QSGW predicts that tetragonal Ga₄SnSb₂Se in I4̄2m has a calculated band gap Eg of 0.80 eV. HSE06 gives YBiO4 in P21/c a calculated band gap Eg of 2.25 eV. r2SCAN+rVV10 gives rhombohedral Y₄HgTe₃ in R3̄m a calculated band gap Eg of 0.00 eV. HSE06 predicts that monoclinic Ba₂TaN₃ in C2/c has a calculated band gap Eg of 2.99 eV. r2SCAN+U gives γ-sodium ferrite a calculated band gap Eg of 3.53 eV. r2SCAN gives LiMgNi2Ga2 in P-3m1 a calculated band gap Eg of 0.00 eV. r2SCAN+rVV10 gives rock-salt ScN in Fm-3m a calculated band gap Eg of 0.30 eV. In the lab, it shows a band gap of 0.9 eV. HSE06 gives CrVO4-type thallium(III) phosphate a calculated band gap Eg of 2.56 eV. HSE06 predicts that cubic ordered Mg₀.₂₅Zn₀.₇₅S in P4̄3m has a calculated band gap Eg of 3.51 eV. In experiments on Mg0.25Zn0.75S (alloy, P63mc), the band gap is 3.95 eV (film, 300 K, optical transmission). HSE06 gives Ce2Si2O7 in P21/c a calculated band gap Eg of 4.35 eV. r2SCAN predicts that tetragonal ErFe₂B₂ in I4/mmm (remark: 4f levels left out) has a calculated band gap Eg of 0.00 eV. HSE06 gives rhombohedral Ag₃AuS₂ in R3̄m a calculated band gap Eg of 2.70 eV. r2SCAN predicts that Hf4CuSi4 in C2/m has a calculated band gap Eg of 0.00 eV. HSE06 gives tetragonal Ag₂CuAsS₄ in I4̄ a calculated band gap Eg of 1.55 eV. HSE06 predicts that In4AsP3 in Amm2 has a calculated band gap Eg of 1.05 eV. r2SCAN predicts that TcNi6Ga in P4/mmm has a calculated band gap Eg of 0.00 eV.